| crystal | symmetry | theory | average volume per atom [Å³ per atom] | experimental value |
|---|---|---|---|---|
| intermetallic RbRhBi₃ | I4mm, #107 | r2SCAN+rVV10 | 29.4 | - |
| η-Al₂NiTi₃O | - | DFT (r2SCAN) | 12.9 | volume = 13.16 Å³/atom (diffraction) |